Simulation summary

* Cu3 Ni2 Pt1 (space group Amm2): TM near-Fermi-level density of states (DOS, window half-width ≈ 0.2 eV) 0.717 states/eV per atom
* 1T-TiTe₂ (space group P-3m1): HSE06+D3(BJ) near-Fermi-level density of states (DOS, window half-width ≈ 0.2 eV) 0.310 states/eV per atom, mean magnitude of the group velocity on the Fermi surface 5.575 10⁵ m/s
* Fe6 Pd1 Pt1 (space group P-6m2): rev-vdW-DF2 near-Fermi-level density of states (DOS, window half-width ≈ 0.2 eV) 1.341 states/eV per atom, spin polarisation of the electronic states near the Fermi level -77.23 %, largest on-site spin moment 2.719 μB
* Ag2 Nb1 (space group P6/mmm): optPBE-vdW near-Fermi-level density of states (DOS, window half-width ≈ 0.2 eV) 0.352 states/eV per atom, mean magnitude of the group velocity on the Fermi surface 4.465 10⁵ m/s
* TiFeGa (space group I4mm), on the lattice of VFeGa: GGA-PBEsol near-Fermi-level density of states (DOS, window half-width ≈ 0.2 eV) 1.075 states/eV per atom, mean magnitude of the group velocity on the Fermi surface 1.864 10⁵ m/s, G_VRH 72.74 GPa, Young's modulus E in the Hill approximation 197.9 GPa, elastic constant C11 343.7 GPa, elastic constant C12 168.6 GPa
* AlNb3 (space group Immm): r²SCAN near-Fermi-level density of states (DOS, window half-width ≈ 0.2 eV) 0.911 states/eV per atom, mean magnitude of the group velocity on the Fermi surface 3.478 10⁵ m/s
* Al1 Cu7 (space group P-6m2): r²SCAN near-Fermi-level density of states (DOS, window half-width ≈ 0.2 eV) 0.241 states/eV per atom
* TiW4 (space group I4/m): AM05 near-Fermi-level density of states (DOS, window half-width ≈ 0.2 eV) 0.568 states/eV per atom
* Fe6 In1 Sb1 (space group P4/mmm), +1.2% biaxial strain in the (001) plane: HSE near-Fermi-level density of states (DOS, window half-width ≈ 0.2 eV) 0.374 states/eV per atom, spin polarisation of the electronic states near the Fermi level -40.10 %, largest on-site spin moment 3.158 μB
* Sc5RuAg4 (space group P4/mmm): r²SCAN near-Fermi-level density of states (DOS, window half-width ≈ 0.2 eV) 0.698 states/eV per atom, G_VRH 39.31 GPa, Young's modulus E in the Hill approximation 104.1 GPa, elastic constant C11 154.5 GPa, elastic constant C12 68.81 GPa, elastic constant C13 78.73 GPa
* CuAl2-type FeSn₂, +4.5% shear strain between [100] and [001]: r²SCAN near-Fermi-level density of states (DOS, window half-width ≈ 0.2 eV) 0.434 states/eV per atom, spin polarisation of the electronic states near the Fermi level -5.68 %, largest on-site spin moment 2.137 μB [expt.: unstrained FeSn2 (I4/mcm): ordered moment = 1.7 μB (for Fe, at 5 K)]
* Hf1 Nb1 Pt1 S6 (space group P3m1): HSE12s near-Fermi-level density of states (DOS, window half-width ≈ 0.2 eV) 0.199 states/eV per atom
* Co4 P3 Sr1 (space group P4/mmm), on the lattice of SrRh4P3: rSCAN near-Fermi-level density of states (DOS, window half-width ≈ 0.2 eV) 0.755 states/eV per atom
* C3 Pb3 Si4 (space group R3m): revTPSS (remark: doubtful) near-Fermi-level density of states (DOS, window half-width ≈ 0.2 eV) 0.253 states/eV per atom
* Fe2 Mo3 (space group P4/mmm): BLYP near-Fermi-level density of states (DOS, window half-width ≈ 0.2 eV) 1.001 states/eV per atom, spin polarisation of the electronic states near the Fermi level 31.98 %, largest on-site spin moment 1.765 μB
* Ge2 Pt2 Y1 (space group P4/nmm): r²SCAN+rVV10 near-Fermi-level density of states (DOS, window half-width ≈ 0.2 eV) 0.483 states/eV per atom
* AgCuCoSn (space group Pmmm): HSE near-Fermi-level density of states (DOS, window half-width ≈ 0.2 eV) 0.349 states/eV per atom, mean magnitude of the group velocity on the Fermi surface 6.006 10⁵ m/s
* F6 Ni1 Ru1 (space group P312): OFR2 near-Fermi-level density of states (DOS, window half-width ≈ 0.2 eV) 0.605 states/eV per atom, spin polarisation of the electronic states near the Fermi level -100 %, largest on-site spin moment 1.710 μB
* Mo2Ni2Ge3Si (space group Pm): DFT-LDA near-Fermi-level density of states (DOS, window half-width ≈ 0.2 eV) 0.628 states/eV per atom
* Al2 B1 Ga1 P4 (space group Imm2): mTASK near-Fermi-level density of states (DOS, window half-width ≈ 0.2 eV) 0.198 states/eV per atom
* NiAg2In3 (space group P3m1): optPBE-vdW near-Fermi-level density of states (DOS, window half-width ≈ 0.2 eV) 0.426 states/eV per atom
* C2 Ge1 Sn1 Ti2 (space group I-4m2), on the lattice of GeSi2C2Sn: HISS near-Fermi-level density of states (DOS, window half-width ≈ 0.2 eV) 0.089 states/eV per atom
* Ag1 Al1 Ni1 Pd3 (space group P-6m2): r²SCAN (remark: doubtful) near-Fermi-level density of states (DOS, window half-width ≈ 0.2 eV) 0.417 states/eV per atom
* Co3 Ni1 (space group I4/mmm): r²SCAN near-Fermi-level density of states (DOS, window half-width ≈ 0.2 eV) 0.743 states/eV per atom, spin polarisation of the electronic states near the Fermi level -66.92 %, largest on-site spin moment 2.015 μB
* Mn2 Sm1 Sn2 (space group I4/mmm), on the lattice of SmMn2Ge2: HSE near-Fermi-level density of states (DOS, window half-width ≈ 0.2 eV) 0.521 states/eV per atom, spin polarisation of the electronic states near the Fermi level 33.95 %, largest on-site spin moment 5.710 μB
* Br6 K2 Ta1 (space group Fm-3m), +1.2% uniaxial strain along [110]: r²SCAN near-Fermi-level density of states (DOS, window half-width ≈ 0.2 eV) 0.973 states/eV per atom, strain energy per atom 0.295 meV/atom, uniaxial normal stress (compression negative) 0.216 GPa
* Mg1 Pt4 Sc1 Si2 (space group Amm2): LAK near-Fermi-level density of states (DOS, window half-width ≈ 0.2 eV) 0.286 states/eV per atom
* Ag1 Cu2 Rh1 (space group Pmm2): r²SCAN+rVV10 near-Fermi-level density of states (DOS, window half-width ≈ 0.2 eV) 0.673 states/eV per atom
* In1 Ni2 Pd1 (space group P4/mmm), -1% biaxial strain in the (001) plane: GGA-PBEsol near-Fermi-level density of states (DOS, window half-width ≈ 0.2 eV) 1.002 states/eV per atom, mean magnitude of the group velocity on the Fermi surface 2.499 10⁵ m/s, spin polarisation of the electronic states near the Fermi level -46.05 %, largest on-site spin moment 0.295 μB, strain energy per atom 1.496 meV/atom, average in-plane normal stress (+ tensile, − compressive) -1.791 GPa
* MgIrRhAl (space group F-43m), +3% biaxial strain in the (001) plane, other dimensions held: SCAN near-Fermi-level density of states (DOS, window half-width ≈ 0.2 eV) 0.257 states/eV per atom, mean magnitude of the group velocity on the Fermi surface 9.773 10⁵ m/s, strain energy per atom 33.91 meV/atom, average in-plane normal stress (+ tensile, − compressive) 12.74 GPa
* Ti3Cr2 (space group R-3m), on the lattice of Ti3Mo2: r²SCAN+rVV10 near-Fermi-level density of states (DOS, window half-width ≈ 0.2 eV) 0.785 states/eV per atom
* Ir2Ni4Al2C (space group P4/mmm), on the lattice of Ir2Ni4In2C: r²SCAN near-Fermi-level density of states (DOS, window half-width ≈ 0.2 eV) 0.357 states/eV per atom